Q: What does PET-OMAD-S (machine-learned potential) give for BInP2 (#160)?
A: The volume is 17.8 Å³ per atom.

Q: What does PET-OMAD-S (machine-learned potential) give for Se5Te4 (#1) (P1 order with 22% unlike pairs)?
A: The volume is 27.4 Å³ per atom.

Task: estimate the GGA-PBE result for CSW (#12).
Answer: volume 12.0 Å³ per atom

Q: What does GGA-PBE give for CuInTe2 (#160)?
A: The volume is 32.0 Å³ per atom.
In experiments on CuInTe2 (I-42d), the volume is 29.33 Å³/atom (diffraction).

Task: estimate the MACE-MPA-0 (machine-learned potential) result for ScInN2 (C2/m).
Answer: volume 12.2 Å³ per atom

Q: What does r²SCAN give for Na4O3Sn (#9) (-1.6% biaxial strain in the (100) plane)?
A: The volume is 16.1 Å³ per atom.

Task: estimate the GGA-PBEsol result for FeMnPt6 (#225).
Answer: volume 14.5 Å³ per atom

Q: What does GFN1-xTB (tight binding) give for CGe3Si2 (#156)?
A: The volume is 19.9 Å³ per atom.

Q: What does GGA-PBEsol give for Hf3O8Sn (#215)?
A: The volume is 10.9 Å³ per atom.

Task: estimate the GGA-PBE result for BiPb (#12) (-1.6% biaxial strain in the (001) plane).
Answer: volume 35.1 Å³ per atom

Q: What does GGA-PBEsol give for Ag2Au (#225)?
A: The volume is 20.3 Å³ per atom.

Task: estimate the GGA-PBEsol result for NiAs-type NiTe.
Answer: volume 17.6 Å³ per atom
When it is measured, the volume is 18.45 Å³/atom (diffraction).